Computed values

vdW-DF3-opt2 predicts that tetragonal Rb2Cd2F4BrCl (space group I4mm) has a computed lowest direct bandgap of 2.832 eV. hybrid DFT (HSE06) predicts that cubic NbCoCuAl (space group F-43m) has a computed lowest direct bandgap of 1.076 eV. mBEEF gives orthorhombic RbHO (space group Cmc21) a computed lowest direct bandgap of 4.360 eV. hybrid DFT (HSE06) gives monoclinic Sc3BiSeTe5 (space group Cm) (+2% biaxial strain in the (100) plane) a computed lowest direct bandgap of 1.345 eV. M05-2X predicts that trigonal Cd2Zn2SSe3 (space group P3m1) has a computed lowest direct bandgap of 4.280 eV. hybrid DFT (HSE06) predicts that monoclinic SnGe4S2Te3 (space group Cm) has a computed lowest direct bandgap of 0.626 eV. In experiments on Mg0.5Zn0.5O (alloy, P63mc), the band gap is 4.5 eV (film). hybrid DFT (HSE06) gives trigonal ordered Mg0.5Zn0.5O (space group P3m1) (+2% biaxial strain in the (0001) plane) a computed lowest direct bandgap of 3.363 eV. hybrid DFT (HSE06) predicts that monoclinic Rb2H2SSe (space group Pm) has a computed lowest direct bandgap of 3.934 eV.